1. cubic BiPu4Sb3 [Pm-3m, no. 221]: PET-OMat-S (machine-learned potential) bulk modulus 49 GPa
2. orthorhombic Al4CuNiMo2 [Amm2, no. 38]: EAM (force field) (remark: doubtful: it relaxed to a cell whose proportions differ from the given one's by over 8%) bulk modulus 77 GPa
3. orthorhombic Sn3Ti3ZrHf2 [Amm2, no. 38]: PET-MAD-S 1.6 (machine-learned potential) bulk modulus 108 GPa
4. tetragonal lanthanum vanadate: r2SCAN bulk modulus 116 GPa; vs lab value: LaVO4 (I41/amd): bulk modulus = 93 GPa (nanostructure, high-pressure XRD)
5. trigonal SnMgBr6 [P312, no. 149]: PBEsol bulk modulus 31 GPa
6. Cu4SnPbS4Se2 [Cm]: PET-MAD-S 1.6 (machine-learned potential) bulk modulus 64 GPa
7. tetragonal Co3Ni2 [I4/mmm, no. 139]: PET-OMat-S (machine-learned potential) bulk modulus 177 GPa
8. trigonal SrH2S2 [P-3m1, no. 164]: vdW-DF bulk modulus 16 GPa